formula  symmetry  system  observed  theory  workfunction [eV]
Zr₃Al  -  film, in (111) orientation,, approximately 8 Å thick  -  r2SCAN  4.1
trigonal Si₂CGe(112̄0) surface  P3m1, no. 156  5.2-Å-thick slab  -  PBEsol  4.5
TaW2  Fmmm  (001) surface, 13.5 Å film  -  PBEsol  4.9
2H-TaS2  P63/mmc  sheet, 1 layer  TaS2 (P63/mmc): work function = 5.6 eV  r2SCAN  6.0
NiSi  Pmmn  (010) surface, 11.4 Å film  NiSi (Pnma): work function = 4.82 eV  LDA  5.2
Li2VO2F  C2/m  (100) surface, 8.8 Å film  -  PBEsol  3.1
Al(001) surface  -  16.1-Å-thick slab  work function = 4.41 eV (fcc, (001) face)  LDA  4.3
orthorhombic CaMg(100) surface  Cmmm, no. 65  5.9-Å-thick slab  -  PBE  3.2
GeSi2C2Sn  P3m1  (11-20) surface, 5.2 Å film  -  PBEsol  4.7
monoclinic CaZrCo₄Si₄(010) surface  C2/m, no. 12  5.7-Å-thick slab  -  PBEsol  4.3
orthorhombic ordered RuP₀.₅As₀.₅(010) surface  Pmn2₁, no. 31  16.9-Å-thick slab  -  WC  4.6
orthorhombic ScVSn₂(100) surface  Pmn2₁, no. 31  6.4-Å-thick slab  -  PBEsol  3.8